Simulation summary

- monoclinic Ge₁₀SiC (space group #8), under an applied pressure of 1 GPa: DFT (PBEsol) volume 20.2 Å³ per atom
- K3Tl2AuO2Te (space group P-4m2): r²SCAN+D3(BJ)-ATM (remark: doubtful) mean electronic relative permittivity 5.749, long-wavelength refractive index (mean over directions) 2.398
- tetragonal GaAl₄N₄As (space group #119), uniaxially strained by -1.5% along [001]: r2SCAN meta-GGA (remark: doubtful) reflectance at 589 nm 8.416 %, refractive index at 589 nm 1.777, extinction coefficient at 589 nm 0.221
- tetragonal Rh₈Cu intermetallic (space group #139): r²SCAN+rVV10 calculated band gap 0.00 eV
- rhombohedral Ti₃Si₄C₇ (space group #160), under an applied pressure of 3 GPa: DFT (PBEsol) volume 11.2 Å³ per atom
- Ag4Pb (space group R-3m): MACE-MPA-0 (machine-learned potential) (remark: without LO-TO splitting) highest zone-center phonon 144 cm⁻¹
- tetragonal titanium iron nitride (TiFeN) (space group #129), 90° magnetic spiral: AM05 magnetic moment 0.00 μB per atom
- tetragonal Ru₂V₂Ti₂NbZr (space group #115): HSE06 hybrid DFT volume 16.1 Å³ per atom
- triclinic C₁₂H₁₂Br₄CuN₂ (space group #2), (100)-plane biaxial strain: +0.8%: rVV10 (remark: doubtful: a missing or small moment may come from starting with too little spin, or none) density of states within about 0.4 eV of the Fermi level 0.086 states/eV per atom
- CuZnS2O8 (space group C2/m), +2.25% biaxial strain in the (001) plane, other dimensions held: HISS magnetic moment 0.08 μB per atom
- Ca2Pt2Al (space group Immm), +1.5% uniaxial strain along [001]: DFT (PBEsol) density of states within about 0.2 eV of the Fermi level 0.432 states/eV per atom, energy relative to the unstrained cell 1.122 meV/atom, uniaxial stress, positive in tension 1.258 GPa
- monoclinic TaNb₂Mo₃ intermetallic (space group #10): rMS-RPBEl calculated band gap 0.00 eV
- Zr2VAl3 (space group R-3m), spins ferromagnetic: HSE06 hybrid DFT (remark: doubtful: it includes the strain energy of another functional's geometry) formation energy -0.52 eV per atom
- tetragonal CoOF (space group #92), spin-parallel state: r2SCAN meta-GGA density of states within about 0.4 eV of the Fermi level 0.329 states/eV per atom, spin polarisation near the Fermi level -37.01 %, largest spin moment on one atom 1.697 μB
- trigonal magnesium mercury cadmium telluride (Mg₂HgCdTe₄) (space group #156): DFT (PBEsol) hole mass (harmonic mean over directions) 0.176 m_e, median energy of the optical transitions 3.933 eV
- cubic CmS₂ (space group #225): r2SCAN meta-GGA bulk modulus 71 GPa
- monoclinic Zr₈Co₆PdPt intermetallic (space group #10): SevenNet-l3i5 (machine-learned potential) (remark: doubtful: it relaxed to a cell whose proportions differ from the given one's by over 8%) lowest optical phonon at the zone centre (negative if imaginary) 22.03 cm⁻¹
- orthorhombic Pt₂Ni₃CuAl₆ intermetallic (space group #38): PET-OMat-S (machine-learned potential) volume 13.1 Å³ per atom
- beta-Cr2N (space group P-31m), +2% uniaxial strain along [1-100]: PBEsol+DMFT largest lasting moment of a d shell in the paramagnet 0.513 μB, largest instantaneous moment of a d shell 2.090 μB, mass enhancement of the quasiparticles 1.583
- trigonal TaMoFe₄ intermetallic (space group #164), (0001)-plane biaxial strain: +2.4%: TM density of states within about 0.4 eV of the Fermi level 1.202 states/eV per atom, spin polarisation near the Fermi level -5.78 %, largest spin moment on one atom 1.434 μB
- tetragonal UCuBi₂ intermetallic (space group #129): HISS (remark: not the ground state) calculated band gap 0.00 eV
- rhombohedral Ge₄Si₃ (space group #160): DFT (PBEsol) formation energy 0.02 eV per atom
- orthorhombic C₁₃H₉NSe (space group #19), under an applied pressure of 1 GPa: HISS calculated smallest direct gap 3.376 eV
- orthorhombic hafnium zirconium nickel arsenide (HfZrNi₈As₄) (space group #65), (100)-plane biaxial strain: -2%: r2SCAN meta-GGA density of states within about 0.4 eV of the Fermi level 0.686 states/eV per atom, energy relative to the unstrained cell 10.12 meV/atom, mean in-plane stress, positive in tension -6.244 GPa
- cubic magnesium telluride (MgTe) (space group #225), under uniaxial strain of +1% in the [001] direction, other dimensions fixed: HSE06 hybrid DFT calculated smallest direct gap 2.973 eV, median energy of the optical transitions 5.134 eV, energy relative to the unstrained cell 0.742 meV/atom, uniaxial stress, positive in tension 0.913 GPa; vs experimental value: unstrained MgTe (F-43m): band gap = 3.5 eV (quoted in the Experimental column of Table 1)
- tetragonal europium selenide (EuSe₂) (space group #129): OFR2 density of states within about 0.2 eV of the Fermi level 1.475 states/eV per atom, spin polarisation near the Fermi level 88.84 %, largest spin moment on one atom 6.131 μB
- hexagonal SiO₂ (space group #182), uniaxially strained by -0.8% along [11-20]: SevenNet-l3i5 (machine-learned potential) volume 16.1 Å³ per atom; vs experimental value: unstrained SiO2 (P3221): volume = 12.54 Å³/atom (diffraction)
- cubic NiSeS (space group #198): r2SCAN meta-GGA lattice constant a 5.764 Å, density 5.886 g/cm³, mean distance to the nearest neighbour 2.293 Å
- hexagonal Sr₃Ca₃As₄Bi₂ (space group #189): r2SCAN meta-GGA formation energy -1.16 eV per atom
- AlSbSiS (space group P3m1): rev-vdW-DF2 (remark: doubtful) electron effective mass 0.22 electron masses
- tetragonal Ga₃BP₄ (space group #115), Pmm2 site ordering: r2SCAN meta-GGA lattice constant a 3.667 Å, lattice constant c 10.66 Å, density 3.984 g/cm³, mean distance to the nearest neighbour 2.242 Å
- orthorhombic GeSi₂ (space group #63): r2SCAN meta-GGA density 4.149 g/cm³, mean distance to the nearest neighbour 2.537 Å, lattice constant a 3.438 Å, lattice constant b 17.32 Å, lattice constant c 3.463 Å, mean distance from the Ge site to its 10 nearest neighbours 2.905 Å